How well do first-principles methods describe Y5Mg24 (I-43m)?

Formation energy: calculated: GGA-PBEsol -0.056 eV/atom; r²SCAN -0.061 eV/atom | expt.: -217 kJ/mol, or -0.0777 eV per atom (formation enthalpy, by calorimetry); -176.9 kJ/mol, or -0.06322 eV/atom (formation enthalpy, calorimetry)